Q: What does GGA-PBEsol give for TaMoZr₂Si₄ (#47) (under 2.5 GPa pressure)?
A: The theoretical VBM–CBM gap is 0.00 eV.

Measurements on CdS (β, zincblende, F-43m) at ambient pressure find a band gap of 2.5 eV.
Task: estimate the GW (G0W0 from PBE) result for hawleyite (CdS) (under 6 GPa pressure).
Answer: theoretical VBM–CBM gap 2.36 eV

Task: estimate the HSE03 result for a 2D sheet of ordered GaSe₀.₅S₀.₅ (in-plane ε_xx = ε_yy = -2%).
Answer: theoretical VBM–CBM gap 2.84 eV

Task: estimate the GGA-PBEsol result for ThGa (#62) (+0.75% strain applied along the [001] axis).
Answer: theoretical VBM–CBM gap 0.00 eV

Q: What does revPBE+D3(BJ) give for Be3SbBi (Pmm2)?
A: The theoretical VBM–CBM gap is 0.00 eV.

Q: What does HSE give for TlAlH4 (I4/mcm) (+4.5% biaxial strain in the (001) plane)?
A: The theoretical VBM–CBM gap is 1.00 eV.

When unstrained LaFe4P12 (Im-3) is measured, the band gap is 0 eV (a metal, no gap).
Task: estimate the r2SCAN+rVV10 result for filled skutterudite LaFe₄P₁₂ ((001) plane strained biaxially by +2.25%, remaining dimensions unchanged).
Answer: theoretical VBM–CBM gap 0.00 eV

Measurements on Si0.5Ge0.5 (alloy, amorphous) find an optical gap of 1.45 eV (film, hydrogenated a-Si,Ge:H, about 50 at.% Ge, glow discharge, Tauc plot).
Task: estimate the GFN1-xTB (tight binding) result for SiGe (Pm) (-3% uniaxial strain along [001]) (remark: doubtful: the gap is so narrow that the bands may be crossed or inverted).
Answer: theoretical VBM–CBM gap 0.07 eV

Task: estimate the HSE03 result for Pb4SnS4Te (R3m) (+1.5% uniaxial strain along [010]).
Answer: theoretical VBM–CBM gap 0.37 eV

Task: estimate the HSE06@PBE result for ordered Al₀.₂₅In₀.₇₅As (#215) (lattice fixed to that of AlGa₃As₄).
Answer: theoretical VBM–CBM gap 1.98 eV

Q: What does PW91 give for Ag₃CuCl₂Br₂ (#166) (under 4 GPa pressure)?
A: The theoretical VBM–CBM gap is 0.18 eV.

When RuS2 (pyrite, Pa-3) is measured, the band gap is 1.3 eV (indirect, approximate, optical absorption).
Q: What does GGA-PBE give for RuS₂ (#58)?
A: The theoretical VBM–CBM gap is 0.65 eV.

Q: What does PBE0 give for SiSn (F-43m) (+1% uniaxial strain along [111]) (remark: doubtful: the step to a band edge, which was taken from another method's bands, may not hold here)?
A: The theoretical VBM–CBM gap is 1.60 eV.

Q: What does PBE0@PBE give for a 2D sheet of AgBP₂S₆?
A: The theoretical VBM–CBM gap is 3.04 eV.

Experimentally, Mn2SeTe (alloy, P63mc) has a band gap of 2.7 eV (film, UV-visible optical transmission).
Q: What does GGA-PBEsol give for Mn2SeTe (P-4m2) (remark: not the ground state)?
A: The theoretical VBM–CBM gap is 0.00 eV.

Q: What does HSE give for NiVBiO6 (Cc)?
A: The theoretical VBM–CBM gap is 1.21 eV.